When the (303̄2) face of ScPtIn (P6̄2m, #189) is calculated with DFT (r2SCAN), the work function Φ is 4.01 eV.
We ran DFT (r2SCAN) on Bi₆Ti₃WO₁₈ (P1, #1) and found that its bulk modulus B0 is 72 GPa.
When Nd₂SiI₂ (R3̄m, #166) is calculated with the study of doping limits (r2SCAN+rVV10, against HSE06's band edges), the n-type pinning energy below the CBM is -1.54 eV and the p-type doping limit relative to the valence band maximum is 0.34 eV.
We ran DFT (r2SCAN) on the (013) surface of Ag2MgGaF7 (Imma) and found that its surface energy γ is 0.62 J/m2.
When Mo₂Pd₃ (I4/mmm, #139) is calculated with DFT (r2SCAN), the G is 97 GPa.
We ran DFT (r2SCAN) on Rh₆AgGa₅ (Cmmm, #65) and found that its net magnetization is 0.00 μ_B/atom.
We ran hybrid DFT (HSE06) on BaAg₂SiTe₄ (I222, #23) and found that its computed band-gap energy is 0.18 eV.
When sulfur-site arsenic (As_S) in Ag₂HgSiSeS₃ (Cm, #8) is calculated with the study of a defect in DD-RSH-CAM (with r2SCAN's lattice and size correction), the depth of the defect donor level below the conduction band edge (DD-RSH-CAM functional) is 1.32 eV, the defect acceptor level above the VBM (DD-RSH-CAM) is 1.01 eV and the DD-RSH-CAM depth of the defect's deepest level from the nearer band edge is 0.69 eV.
We ran r2SCAN's bands and phonons, by Fröhlich's formula on cubic ZnSe and found that its Fröhlich polaron coupling constant for the carrier type with stronger coupling, using phonons from r2SCAN is 0.9.
We ran RPBE on the (100) surface of NiSbSe (P213) and found that its RPBE adsorption energy of N is 1.71 eV.
We ran r2SCAN+rVV10 on AgAl₅Se₈ (P4̄2m, #111) and found that its volume is 24.5 Å³/atom.
We ran DFT (r2SCAN) on Ca₇GaRu₁₆O₄₈ (P3̄1m, #162) and found that its density is 5.13 g cm⁻³, its energy relative to competing phases is 34 meV per atom, its cohesive energy is 5.12 eV per atom and its density of states at the Fermi level is 0.16 per eV per atom.
When MoAlGe (P3₂12, #153) is calculated with DFT (r2SCAN), the G is 121 GPa and the E is 296 GPa.
When the (0001) surface of CsCu3O2 (P-3m1) is calculated with DFT (r2SCAN), the E_vac − E_VBM is 2.10 eV.
We ran DFT (r2SCAN) on CdZn₄S₅ (P6₃mc, #186) and found that its r2SCAN high-frequency relative permittivity is 5.42. When Cd0.2Zn0.8S (alloy) is measured, the electronic permittivity is 5.1 (infrared reflection).
When the (0001) face of Bi₂AsS (R3̄m, #166) is calculated with r2SCAN+rVV10, the work function Φ is 4.66 eV.
We ran RPBE on the (10-10) surface of Cu3Sn (P63/mmc) and found that its RPBE adsorption energy of H is -0.11 eV, its RPBE adsorption energy of O is 1.14 eV and its DFT-RPBE ΔΔE_ads(H − O) is -1.25 eV.
When Rb₂Ti₂O₅ (C2/m, #12) is calculated with DFT (r2SCAN), the net magnetization is 0.00 μ_B/atom.
We ran r2SCAN+rVV10 on La₃PtSi₃ (Imm2, #44) (remark: the magnetic order is undecided) and found that its net magnetization is 0.09 μ_B/atom.
We ran r2SCAN+rVV10 on La₆TaO₁₂ (R3̄, #148) and found that its density is 6.62 g cm⁻³, its energy relative to competing phases is 56 meV per atom, its cohesive energy is 7.15 eV per atom and its density of states at the Fermi level is 0.51 per eV per atom.
When NaErTi2O6 (Pmn21) is calculated with DFT (r2SCAN) (remark: 4f levels left out), the computed band-gap energy is 2.92 eV.
We ran DFT (r2SCAN) on HfZn (Cmcm, #63) and found that its average surface energy γ_avg of the Wulff particle is 1.79 J/m2, its Wulff area ratio A_{hkl}/A_total for the dominant form is 41 %, its flatness of the Wulff polyhedron is 1.04, its elongation of the crystal's equilibrium form is 1.02, its Wulff shape sphericity Ψ is 0.95 and its E_f of a 5 nm nanoparticle is 0.036 eV per atom.
We ran DFT (r2SCAN) on WCo₃ (P6̄m2, #187) and found that its volume is 12.3 Å³/atom. Measurements on WCo3 (P63/mmc) find a volume of 11.69 Å³/atom (diffraction).
When Er₂InTe (R3̄m, #166) is calculated with DFT (r2SCAN), the G is 29 GPa and the E is 75 GPa.